Calculated properties

| Crystal | Symmetry | Case | Theory | Result | experimental value |
|---|---|---|---|---|---|
| ZrHf₂O₆ | P3̄m1 | at 10 GPa | DFT (PBE) | calculated energy band gap 3.7 eV | - |
| Pt3Ag | Cmmm | -1% uniaxial strain along [001] | PET-OMat-S (machine-learned potential) | volume per atom 16 Å³/atom | unstrained Pt3Ag (Pm-3m): volume 14.83 Å³/atom (diffraction) |